{"formula": "hexagonal GeSb2Te4", "sg": "R-3m", "xc": "MACE-MPA-0 (machine-learned potential)", "volume [Å^3/atom]": 30.4}
{"formula": "thortveitite-type In2Ge2O7", "sg": "C2/m", "xc": "PBEsol", "volume [Å^3/atom]": 13.0, "expt.": "volume 12.73 Å³/atom (300 K, diffraction)"}
{"formula": "FePd3", "sg": "Pmmm", "xc": "SevenNet-l3i5 (machine-learned potential)", "volume [Å^3/atom]": 14.3}
{"formula": "Sn3SeTe2", "sg": "P-3m1, #164", "xc": "PBEsol", "volume [Å^3/atom]": 29.4}